Experimentally, K2TiF6 (P-3m1) has a highest zone-centre phonon of 614 cm⁻¹ (trigonal, powder, Raman and INS). potassium hexafluorotitanate(IV) (K2TiF6) in P-3m1, trigonal was studied in MACE-MPA-0 (machine-learned potential) (remark: without LO-TO splitting), where its highest-frequency Γ mode without LO–TO splitting equals 575 1/cm.
Within DFT (PBE), MoRuN2 in R-3m, rhombohedral (remark: without LO-TO splitting) is found to have a highest-frequency Γ mode without LO–TO splitting of 473 1/cm.
As measured, WS2 (P63/mmc) has a highest zone-centre phonon of 438 cm⁻¹ (at 300 K, by infrared reflectance, on a pressed pellet). Within PET-MAD-S 1.6+D3(BJ) (machine-learned potential), tungsten(IV) sulfide (WS2) in P6_3/mmc, hexagonal (ε_biax = +2.4% in the (0001) plane) (remark: without LO-TO splitting) is found to have a highest-frequency Γ mode without LO–TO splitting of 426 1/cm.
ZnBa3P2S in P4/mmm, tetragonal was studied in DFT (PBE) (remark: without LO-TO splitting), where its highest-frequency Γ mode without LO–TO splitting equals 403 1/cm.